Computed values

Mo$_2$Co [No. 225], at 8 GPa
functional: rev-vdW-DF2
average DOS within approximately ±0.2 eV of the Fermi level: 1.248 states/eV per atom

HfVO$_4$ [No. 119], started as I-4m2
functional: r2SCAN+rVV10
average DOS within approximately ±0.2 eV of the Fermi level: 0.559 states/eV per atom
spin polarization around the Fermi energy: 100 %
maximum spin magnetic moment on a single atom: 1.077 Bohr magnetons

RhFe [No. 221], on the lattice of CoFe
functional: AM05
average DOS within approximately ±0.2 eV of the Fermi level: 1.451 states/eV per atom
⟨v$_F$⟩: 3.359 10⁵ m/s
spin polarization around the Fermi energy: -29.49 %
maximum spin magnetic moment on a single atom: 2.629 Bohr magnetons
experimental value: unstrained RhFe (Pm-3m): ordered moment 3.3 μB (for Fe, in the antiferromagnetic phase, by neutron diffraction)

PdCu$_5$Sn$_2$ [No. 6], +0.5% uniaxial strain along [100]
functional: LAK
average DOS within approximately ±0.2 eV of the Fermi level: 0.284 states/eV per atom

V$_4$CN$_3$ [No. 221], at 7.5 GPa
functional: RPBE
average DOS within approximately ±0.2 eV of the Fermi level: 0.764 states/eV per atom
Voigt–Reuss–Hill shear modulus: 185.4 GPa
Young's modulus (Voigt–Reuss–Hill average): 468.6 GPa
C11: 667.1 GPa
C12: 162.6 GPa
C44: 150.6 GPa

WReTe$_4$ [No. 187], on the lattice of TiReTe4
functional: vdW-DF-cx
average DOS within approximately ±0.2 eV of the Fermi level: 0.460 states/eV per atom

IrWO$_5$ [No. 38], +0.8% biaxial strain in the (001) plane
functional: DFT-LDA
average DOS within approximately ±0.2 eV of the Fermi level: 0.270 states/eV per atom

1T-platinum(IV) selenide [No. 164]
functional: r2SCAN meta-GGA
average DOS within approximately ±0.2 eV of the Fermi level: 0.195 states/eV per atom
⟨v$_F$⟩: 4.648 10⁵ m/s

PbGe3 [P-6m2], on the lattice of SnGe3
functional: DFT (PBEsol)
average DOS within approximately ±0.2 eV of the Fermi level: 0.146 states/eV per atom

GaBNSb [No. 160]
functional: DFT-LDA
average DOS within approximately ±0.2 eV of the Fermi level: 0.113 states/eV per atom

AlNbAs$_2$Cl$_2$ [No. 10], at 8 GPa
functional: r2SCAN+rVV10
remark: doubtful: the k-mesh, or the interpolation on it, may be too coarse
average DOS within approximately ±0.2 eV of the Fermi level: 0.430 states/eV per atom

NbMoN$_2$ [No. 164], -2% uniaxial strain along [0001]
functional: DFT (PBEsol)
average DOS within approximately ±0.2 eV of the Fermi level: 0.377 states/eV per atom
energy relative to the unstrained structure: 9.784 meV per atom
uniaxial stress (+ tensile, − compressive): -15.02 GPa

rock-salt LaAs [Fm-3m], -3% biaxial strain in the (001) plane, other dimensions held
functional: DFT (PBEsol)
remark: doubtful
average DOS within approximately ±0.2 eV of the Fermi level: 0.134 states/eV per atom

Nb$_2$VCN$_2$ [No. 164]
functional: SCAN
average DOS within approximately ±0.2 eV of the Fermi level: 0.637 states/eV per atom
spin polarization around the Fermi energy: 51.46 %
maximum spin magnetic moment on a single atom: 1.801 Bohr magnetons

HfVS$_4$, nanosheet
functional: DFT (PBE)
average DOS within approximately ±0.2 eV of the Fermi level: 0.459 states/eV per atom
spin polarization around the Fermi energy: 94.10 %
maximum spin magnetic moment on a single atom: 1.064 Bohr magnetons

hexagonal NbWP2Cl2 [P-6m2]
functional: DFT-LDA
remark: doubtful: the k-mesh, or the interpolation on it, may be too coarse
average DOS within approximately ±0.2 eV of the Fermi level: 0.548 states/eV per atom

PbHg$_2$SnO$_5$ [No. 156]
functional: LAK
average DOS within approximately ±0.2 eV of the Fermi level: 0.166 states/eV per atom

VPtSi [F-43m], on the lattice of TaPtSi
functional: DFT (PBEsol)
average DOS within approximately ±0.2 eV of the Fermi level: 0.930 states/eV per atom
⟨v$_F$⟩: 1.332 10⁵ m/s
spin polarization around the Fermi energy: 99.74 %
maximum spin magnetic moment on a single atom: 1.030 Bohr magnetons

ZrWMo2N4 [P2/m], -2% biaxial strain in the (010) plane
functional: DFT (PBEsol)
average DOS within approximately ±0.2 eV of the Fermi level: 0.427 states/eV per atom
energy relative to the unstrained structure: 18.36 meV per atom
⟨σ$_∥$⟩ (tension positive): -14.00 GPa

InAl [R-3m]
functional: DFT-LDA
remark: doubtful: it relaxed to a cell whose proportions differ from the given one's by over 8%
average DOS within approximately ±0.2 eV of the Fermi level: 0.377 states/eV per atom
⟨v$_F$⟩: 14.68 10⁵ m/s

hcp Ru [P63/mmc]
functional: DFT (PBEsol)
average DOS within approximately ±0.2 eV of the Fermi level: 0.789 states/eV per atom
⟨v$_F$⟩: 6.606 10⁵ m/s

ordered Ta$_{0.5}$Nb$_{0.5}$Ru$_3$ [No. 123], -0.75% uniaxial strain along [100]
functional: SCAN
average DOS within approximately ±0.2 eV of the Fermi level: 1.111 states/eV per atom

SnMoSe4 [P-6m2]
functional: r2SCAN+rVV10
average DOS within approximately ±0.2 eV of the Fermi level: 0.170 states/eV per atom

MnMoN2 [P-6m2], on the lattice of WMoN2
functional: DFT (PBE)
average DOS within approximately ±0.2 eV of the Fermi level: 0.734 states/eV per atom
⟨v$_F$⟩: 1.663 10⁵ m/s
spin polarization around the Fermi energy: 23.55 %
maximum spin magnetic moment on a single atom: 3.221 Bohr magnetons